DFT results

With HSEsol, we obtain for the (010) surface plane of V2Se3 (P-1) (film thickness 13.2 Å) (remark: not the ground state) a maximum local spin moment of 2.341 Bohr magnetons.

Calculations on Mn3WO6 (R-3) with r²SCAN (remark: not the ground state) yield a maximum local spin moment of 4.264 Bohr magnetons. Experiment gives Mn3WO6 (Ni3TeO6-type, R3) an ordered moment of 4.4 μB (for Mn, 5 K, neutron powder diffraction).

With mBEEF, we obtain for the (11-20) surface plane of hexagonal perovskite CsVCl3 (film thickness 14.4 Å) (remark: not the ground state) a maximum local spin moment of 2.688 Bohr magnetons.

With r2SCAN+rVV10, we obtain for the (100) surface of Rb2NiBr5 (I4mm) (11.1 Å film) a maximum local spin moment of 0.962 Bohr magnetons.

Calculations on In substituting for Sr (10-fold site) in Sr3V2O8 (R-3m) (16.7% In) with TASK yield a maximum local spin moment of 0.475 Bohr magnetons.

Calculations on the (010) surface plane of double perovskite La2NiTiO6 (film thickness 5.5 Å) with optPBE-vdW yield a maximum local spin moment of 1.485 Bohr magnetons.

With HSEsol, we obtain for FePd8 (I4/mmm) a maximum local spin moment of 3.835 Bohr magnetons.

With HSE, we obtain for a neutral Al antisite on the As site in ordered In0.2Al0.8As0.2Sb0.8 (R3m) (70-site supercell) a maximum local spin moment of 0.120 Bohr magnetons.

Calculations on Rb2NaMnF6 (I4/mmm) with r2SCAN+rVV10 yield a maximum local spin moment of 3.429 Bohr magnetons.

Calculations on LiFeSn2O6 (C2/c) with HLE16 (remark: not the ground state) yield a maximum local spin moment of 3.957 Bohr magnetons.

With rev-vdW-DF2+U, we obtain for CaFeOSe (P21) a maximum local spin moment of 3.573 Bohr magnetons. Measurements on CaFeOSe (Cmc21) find an ordered moment of 3.52 μB (for Fe, 5 K, powder neutron diffraction).

With HSE, we obtain for the (010) surface of Co2P2O7 (P21/c) (4.8 Å film) (remark: not the ground state) a maximum local spin moment of 2.682 Bohr magnetons.

With r²SCAN, we obtain for MgNi4O8 (R-3m) a maximum local spin moment of 1.677 Bohr magnetons.

Calculations on CoAs2O6 (P-31m) with r2SCAN+rVV10 (remark: not the ground state) yield a maximum local spin moment of 2.708 Bohr magnetons. Experiment gives it an ordered moment of 2.66 μB (for Co, low-temperature neutron powder diffraction).

Calculations on the (100) surface of Ba2CrO3F (P4/nmm) (7.9 Å film) with HISS yield a maximum local spin moment of 2.538 Bohr magnetons.

Calculations on the (110) surface of MgMnAu2 (P4/mmm) (4.5 Å film) with PBEsol+SOC yield a maximum local spin moment of 4.038 Bohr magnetons and a max. abs. orbital moment on a single atom of 0.029 Bohr magnetons.

With HSEsol, we obtain for a neutral Ge antisite on the Fe site (next to 1 Co, 9 Fe and 4 Ge) in Fe4CoGe2 (R-3m) (28-site supercell) a maximum local spin moment of 3.038 Bohr magnetons.

With r²SCAN, we obtain for a Re atom occupying a Si lattice site in Bi2Si3O9 (P63/m) (1 in every 6 substituted) (remark: doubtful: two programs disagree under PBEsol) a maximum local spin moment of 0.494 Bohr magnetons.

With r2SCAN0, we obtain for a Nb atom occupying a Zn lattice site in ZnSiO3 (Ibam) (Nb doping level: 12.5%) (remark: doubtful: differences from other cells or methods may come from unequal k-meshes, smearings or other settings) a maximum local spin moment of 1.515 Bohr magnetons.

With HSEsol, we obtain for NbMoCo4 (P-3m1) (remark: doubtful) a maximum local spin moment of 2.070 Bohr magnetons.

Calculations on the (001) surface plane of ferrous pseudobrookite (FeTi2O5) (film thickness 10.0 Å) with HLE16 yield a maximum local spin moment of 3.664 Bohr magnetons.

With optPBE-vdW, we obtain for MgFeAlO4 (Imma) (remark: not the ground state) a maximum local spin moment of 3.925 Bohr magnetons.

Calculations on CaMn2NAs (Cmcm) with LDA yield a maximum local spin moment of 3.433 Bohr magnetons.

With HISS, we obtain for the (110) surface plane of FrRbMnF6 (F-43m) (film thickness 6.3 Å) a maximum local spin moment of 2.675 Bohr magnetons.